Computed values

Formula; Space group; Case; Functional; Remark; Result; expt.
BCl3; P63/m; at 4 GPa; r2SCAN+D3(BJ)-ATM; -; atomic volume 20.1 A^3/atom; BCl3 (P63/m) at ambient pressure: volume = 26.21 Å³/atom (diffraction)
Ba2CaZn3O3S3; R3; -4.5% biaxial strain in the (0001) plane, other dimensions held; r2SCAN; without LO-TO splitting; ω_max(Γ) 588 1/cm; -